- AgBaScSe₃ [P2₁/m, monoclinic]: r2SCAN mean atomic volume 26.1 Å3/atom
- CsSbTe₂ [R3m, rhombohedral]: LDA mean atomic volume 37.3 Å3/atom
- LuOSbZn [P4/nmm, tetragonal]: MACE-MPA-0 (machine-learned potential) (remark: doubtful: it relaxed to a cell whose proportions differ from the given one's by over 8%) mean atomic volume 19.3 Å3/atom
- BaTeSe2 [P4mm]: PBEsol mean atomic volume 30.4 Å3/atom
- Al4SbSe3 [I4/mmm]: PBEsol mean atomic volume 20.5 Å3/atom
- KRbSeZn [F-43m, cubic]: HSE06 mean atomic volume 33.6 Å3/atom
- Hg₃S₂Te₃Zn₂ [Cm, monoclinic]: Stillinger-Weber (force field) mean atomic volume 27.6 Å3/atom
- PdPtNi2Si4 [P1], P1 order with 67% unlike pairs: PBEsol mean atomic volume 13.3 Å3/atom
- Co₂Si [P-62m, hexagonal]: MACE-MPA-0 (machine-learned potential) mean atomic volume 10.7 Å3/atom [observed: Co2Si (Pnma): volume = 10.89 Å³/atom (diffraction)]
- CoGd₆Te₂ [P-62m, hexagonal], -1% axial strain in the [0001] direction: MACE-MPA-0 (machine-learned potential) mean atomic volume 27.0 Å3/atom
- TiCoPtCu [Pmmm], at 6 GPa: HSE12s mean atomic volume 12.5 Å3/atom
- SSnSr₃ [Pm-3m, cubic]: CAM-B3LYP mean atomic volume 35.9 Å3/atom
- NO₃Sr₂Ta [Immm, orthorhombic], (001) biaxial strain, ε = +3%: r2SCAN mean atomic volume 15.4 Å3/atom
- LiTe₂V [P3m1, trigonal]: PBEsol mean atomic volume 21.1 Å3/atom
- AuCu₃Sn₄ [C2/m, monoclinic]: PBEsol mean atomic volume 19.4 Å3/atom
- SrSnF6 [R-3]: PBEsol mean atomic volume 20.9 Å3/atom
- Al₅AuMoTi [Pmm2, orthorhombic]: PET-MAD-S 1.6 (machine-learned potential) mean atomic volume 15.4 Å3/atom
- L10 FeNi [P4/mmm], at 8 GPa: EAM (force field) mean atomic volume 10.1 Å3/atom [observed: FeNi (P4/mmm) at ambient pressure: volume = 11.49 Å³/atom (diffraction)]
- CrPd3 [I4/mmm], at 7.5 GPa: TM mean atomic volume 13.8 Å3/atom
- Zr4GaSiC2 [P-6m2], +1.2% biaxial strain in the (10-10) plane: PET-OMat-S (machine-learned potential) mean atomic volume 16.9 Å3/atom
- PbGe2Si5 [Pmm2], at 8 GPa: r2SCAN mean atomic volume 20.9 Å3/atom
- AsP₃Rh₄Ti₄ [P-43m, cubic]: r2SCAN mean atomic volume 15.9 Å3/atom
- Hg₅Se₄Te₄Zn₃ [Cm, monoclinic], Cm site ordering, fraction of unlike pairs = 58%: PET-MAD-S 1.6 (machine-learned potential) mean atomic volume 29.8 Å3/atom
- AlSe [P6₃mc, hexagonal]: r²SCAN+D3(BJ) mean atomic volume 24.9 Å3/atom
- Sr2SnH8 [C2/m], +1% biaxial strain in the (001) plane: HSE06 mean atomic volume 14.9 Å3/atom
- Cl₆InKTiTl [R3, rhombohedral], (11-20) biaxial strain, ε = +2%: HSE06 mean atomic volume 31.6 Å3/atom
- C₁₀H₆Tl₂F₄N₄ [C2/m, monoclinic]: rVV10 mean atomic volume 12.4 Å3/atom
- elpasolite Cs2KAlF6 [Fm-3m]: r2SCAN mean atomic volume 17.4 Å3/atom
- BCSc₆ [P2/m, monoclinic], (001) biaxial strain, ε = -0.8%: PBEsol mean atomic volume 19.5 Å3/atom
- N [P42/mnm]: rev-vdW-DF2 mean atomic volume 21.4 Å3/atom
- O₈P₂PbTi [C2/m, monoclinic]: r2SCAN mean atomic volume 13.1 Å3/atom
- GeMg₆O₈ [Fm-3m, cubic], (001) biaxial strain, ε = -1.6%: HSE06 mean atomic volume 9.6 Å3/atom